[G0W0@r²SCAN] AgZn3GaSe5 in P1: calculated G0W0 band gap = 2.23 eV
[G0W0@r²SCAN] Ag2CdSiS4 in Pc: calculated G0W0 band gap = 2.73 eV; vs observed: Ag2CdSiS4 (Pmn21): band gap 2.56 eV (powder, diffuse reflectance)
[G0W0@r²SCAN] AgBi5Nb4O18 in Cm: calculated G0W0 band gap = 3.69 eV
[G0W0@r²SCAN] orthorhombic ordered In0.5Al0.5N in Pna21: calculated G0W0 band gap = 3.07 eV; vs observed: In0.5Al0.5N (alloy, wurtzite, P63mc): optical gap 2.56 eV (film, sputtered on sapphire, degenerate n-type 10^20-10^21 cm-3, Burstein-Moss shifted)
[G0W0@r²SCAN] scheelite-type MoSrO4 in I41/a: calculated G0W0 band gap = 6.20 eV
[G0W0@r²SCAN] tetragonal LuOI in P4/nmm, atoms: as cut: calculated G0W0 band gap = 5.12 eV
[G0W0@r²SCAN] SrBi2O4 in C2/m: calculated G0W0 band gap = 4.19 eV
[G0W0@r²SCAN] monoclinic Bi5Ba5O13 in C2: calculated G0W0 band gap = 0.95 eV
[G0W0@r²SCAN] monoclinic ErOHSe in P21/m (remark: 4f levels left out): calculated G0W0 band gap = 3.88 eV
[G0W0@r²SCAN] monoclinic AsS2 in C2/m: calculated G0W0 band gap = 1.58 eV
[G0W0@r²SCAN] PbHg2I6 in C2/m: calculated G0W0 band gap = 2.70 eV
[G0W0@r²SCAN] Mg3MoO6 in R3: calculated G0W0 band gap = 4.40 eV
[G0W0@r²SCAN] beta-Sr2SiO4 in P21/c: calculated G0W0 band gap = 7.50 eV
[G0W0@r²SCAN] rhombohedral Al2MgSe4 in R-3m: calculated G0W0 band gap = 2.87 eV
[G0W0@r²SCAN] rhombohedral Al4C3 in R-3m: calculated G0W0 band gap = 2.40 eV; vs observed: band gap 2.3 eV (single crystal, optical absorption)
[G0W0@r²SCAN] trigonal CdAs2O6 in P-31m: calculated G0W0 band gap = 4.92 eV
[G0W0@r²SCAN] anglesite (PbSO4): calculated G0W0 band gap = 6.75 eV
[G0W0@r²SCAN] Ga8SiO14 in Pmc21, atoms: as cut: calculated G0W0 band gap = 5.03 eV
[G0W0@r²SCAN] petedunnite (ZnCaSi2O6): calculated G0W0 band gap = 7.35 eV
[G0W0@r²SCAN] monoclinic HfTeSe4 in P2/m: calculated G0W0 band gap = 1.32 eV
[G0W0@r²SCAN] tetragonal WCaSr2O6 in I4/m: calculated G0W0 band gap = 5.10 eV; vs observed: WCaSr2O6 (double perovskite, P21/c): band gap 3.51 eV (powder, optical gap quoted from earlier work)
[G0W0@r²SCAN] Si3As4 in I-42m: calculated G0W0 band gap = 0.91 eV
[G0W0@r²SCAN] monoclinic Er2Si2O7 in C2/m (remark: 4f levels left out): calculated G0W0 band gap = 7.71 eV
[G0W0@r²SCAN] K2Pb2O3 in I213: calculated G0W0 band gap = 2.91 eV